Computed values

CuCo2As2O8 [P-1, #2]
functional: HISS
remark: doubtful
electron effective mass: 4.36 m0

Na2Li2V4Se5S3 [Cm, #8]
functional: PBEsol
remark: doubtful
electron effective mass: 0.83 m0

CsCa2O6I [R3, #146]
functional: PBEsol
electron effective mass: 0.70 m0

LaSc3Al4O12 [Im-3m, #229]
functional: PBEsol
electron effective mass: 0.65 m0

AsSe2 [C2/m, #12]
functional: vdW-DF2
electron effective mass: 0.24 m0

CsAcTe2 [R-3m, #166]
functional: MS-PBEl
electron effective mass: 0.52 m0

CuSnSbSe3 [P21/m, #11]
functional: PBEsol
remark: doubtful: the gap is so narrow that the bands may be inverted
electron effective mass: 0.21 m0

Ba4SO3 [P-43m]
functional: HSE06
electron effective mass: 0.41 m0

Rb2Au2SeTe [Amm2, #38]
functional: HSEsol
electron effective mass: 0.49 m0

RbKSrCr2O8 [R3m, #160]
functional: HSE06
electron effective mass: 2.61 m0

manganese(II) fluorosulfate [P-3, #147], two-dimensional (2D) nanosheet, 3-layer-thick film
functional: LDA+U
electron effective mass: 0.62 m0

In2TeS [R3m]
functional: TASK
electron effective mass: 0.21 m0

IrPTe [P21/c]
functional: HSE06
electron effective mass: 0.76 m0

AsSeCl [P3m1, #156], two-dimensional (2D) nanosheet, 2-layer-thick film
functional: HSE06+D3(BJ)
electron effective mass: 0.25 m0

Cd4Sn2Se3S5 [Pm, #6]
functional: PBEsol
electron effective mass: 0.17 m0

SiO2 [Fd-3m]
functional: PBEsol
electron effective mass: 0.59 m0
experiment: SiO2 (amorphous): electron mass 0.5 m_e (film, tunnelling effective mass, thermally grown thin oxide, Fowler-Nordheim tunnelling)

Zn2TeSe [Pmc21, #26]
functional: WC
electron effective mass: 0.09 m0

LiCaAs [P4/nmm, #129]
functional: r2SCAN
electron effective mass: 0.25 m0

MgZnGa2Al2O8 [Imm2, #44]
functional: PBEsol
electron effective mass: 0.30 m0

Ti3Fe5RuSi3 [Imm2, #44]
functional: rev-vdW-DF2
remark: doubtful: the gap is so narrow that the bands may be inverted
electron effective mass: 1.65 m0

ZrTeSe4 [C2/m, #12]
functional: rVV10
electron effective mass: 0.11 m0

rutile-type zirconium dioxide
functional: PBEsol
remark: doubtful
electron effective mass: 0.78 m0

InGa2P2Sb [Cm, #8]
functional: PBEsol+D3
electron effective mass: 0.04 m0

copper indium sulfide [Pnma, #62]
functional: r2SCAN
electron effective mass: 0.11 m0
experiment: CuInS2 (I-42d): electron mass 0.16 m_e

Ba2AuN [R3m, #160]
functional: r²SCAN+D4
electron effective mass: 0.45 m0

ScIn2N3 [Immm]
functional: PBEsol
electron effective mass: 0.13 m0

Te2As2S [R-3m, #166]
functional: HSE12s
electron effective mass: 0.11 m0

K3HSe2O8 [C2/m]
functional: PBEsol
electron effective mass: 0.59 m0

CsRb3Cd4O2Se4 [P1, #1]
functional: r2SCAN
electron effective mass: 0.23 m0

Hf2SnS6 [P-31m]
functional: r²SCAN+D3(BJ)
electron effective mass: 0.53 m0

Br2ICl [C2/m, #12]
functional: mTASK
remark: doubtful
electron effective mass: 2.57 m0

KLiBr2 [Cmcm, #63]
functional: r2SCAN
electron effective mass: 0.39 m0